Q: What does PBE give for RhLi (P-6m2)?
A: The computed band gap is 0.00 eV.
Experimentally, RhLi (P-6m2) has a band gap of 0 eV (a metal, no gap).

Task: estimate the PBE result for layered hexagonal AlN (P63/mmc) (+1.5% biaxial strain in the (10-10) plane).
Answer: lattice constant c 4.250 Å, density 3.362 g/cm³, mean distance to the nearest neighbour 1.911 Å, shortest distance from N to its first shell of neighbours 1.911 Å, longest distance from N to its first shell of neighbours 2.125 Å and strain normal to the (10-10) plane -1.329 %
When unstrained AlN (hexagonal, P63mc) is measured, the density is 3.26 g/cm³ (theoretical).

Task: estimate the MACE-MPA-0 (machine-learned potential) result for Cd2Ta2O7 (Fd-3m).
Answer: longitudinal speed of sound in a polycrystal 5.896 km/s, transverse speed of sound in a polycrystal 3.253 km/s and elastic Debye temperature 455.9 K

Task: estimate the PET-OMat-S+D3(BJ) (machine-learned potential) result for C (Fd-3m) (-0.75% biaxial strain in the (111) plane).
Answer: energy relative to the unstrained cell 2.502 meV/atom and mean in-plane stress, positive in tension -9.592 GPa

Task: estimate the optB88-vdW result for zinc-blende CdS (F-43m).
Answer: volume 26.1 Å³ per atom
As measured, CdS (F-43m) has a volume of 24.81 Å³/atom (diffraction).

Task: estimate the r2SCAN+rVV10 result for Pb4GeSn3 (Cm).
Answer: density of states within about 0.2 eV of the Fermi level 0.161 states/eV per atom

Q: What does PBE give for Ni5Pd3Si8 (Pm)?
A: The volume is 13.3 Å³ per atom.

Task: estimate the LDA result for NbTaLi2O6 (R3) (under 4.5 GPa pressure) (remark: doubtful).
Answer: hole mass (harmonic mean over directions) 3.443 m_e

Q: What does LDA give for a sheet of SnPtS4?
A: The ionization potential is 6.23 eV.

Q: What does LAK give for TaNbP2 (Imm2) (Imm2 order with 33% unlike pairs)?
A: The computed band gap is 0.00 eV.

Q: What does GFN1-xTB (tight binding) give for bronze-phase TiO2 (+2.4% biaxial strain in (001), no Poisson relaxation)?
A: The computed band gap is 2.05 eV.
Experiment gives TiO2 (TiO2 (B), C2/m) a band gap of 3.0 eV (n-type).

Q: What does PBE give for body-centered cubic Mo?
A: The bulk modulus is 259 GPa.
Experiment gives it a bulk modulus of 273 GPa (bcc, 298 K).

Task: estimate the PBE+D3(BJ) result for InGa3TeSe3 (P3m1) (+2% biaxial strain in the (0001) plane).
Answer: lattice constant a 3.985 Å, lattice constant c 16.04 Å, density 5.185 g/cm³, mean distance to the nearest neighbour 2.562 Å, shortest distance from Te to its first shell of neighbours 2.783 Å and longest distance from Te to its first shell of neighbours 2.783 Å

Q: What does PBEsol give for 4H-MnBaO3 (P6_3/mmc) (biaxial ε_∥ = -1.5%, (11-20) plane) (remark: not the ground state)?
A: The volume is 12.3 Å³ per atom.
Measurements on unstrained MnBaO3 (R-3m) find a volume of 12.93 Å³/atom (diffraction).

Q: What does r2SCAN give for HfSnSi2O8 (Imm2) (+1.6% biaxial strain in (001), no Poisson relaxation)?
A: The mean electron mass is 0.35 electron masses.

Task: estimate the PET-OMAD-S (machine-learned potential) result for YNb3C3 (P-6m2) (-3% biaxial strain in the (0001) plane) (remark: doubtful: it relaxed to a cell whose proportions differ from the given one's by over 8%).
Answer: energy relative to the unstrained cell 16.36 meV/atom and mean in-plane stress, positive in tension -5.737 GPa

Q: What does r2SCAN give for D019 AlTi3 (strained +3.6% in shear between [0001] and [1-100])?
A: The energy relative to the unstrained cell is 4.579 meV/atom and the shear stress is 2.465 GPa.

Task: estimate the rev-vdW-DF2 result for TaSi4C4Sn (R3m).
Answer: energy of formation 0.01 eV per atom

Task: estimate the HSE06@PBE result for Ga2InP3 (P3m1) (-1% [0001] uniaxial strain).
Answer: computed band gap 1.84 eV

Q: What does RPBE give for AlGaSb2 (Cm) (remark: doubtful)?
A: The mean electron mass is 0.04 electron masses.

Task: estimate the PET-OMat-S (machine-learned potential) result for Ir6Pt (R-3m) (+1% uniaxial strain along [0001], other dimensions held).
Answer: energy relative to the unstrained cell 2.531 meV/atom and uniaxial stress, positive in tension 5.487 GPa

Q: What does PBEsol give for SnZrBa2O6 (P4/mmm)?
A: The lowest optical phonon at the zone centre (negative if imaginary) is 87.06 cm⁻¹.

Task: estimate the PBE+D3(BJ) result for ZrPtS4 (P2/m) (+2% uniaxial strain along [010]).
Answer: volume 19.8 Å³ per atom

Task: estimate the MACE-MPA-0 (machine-learned potential) result for AgCoZr4 (I422).
Answer: volume 20.0 Å³ per atom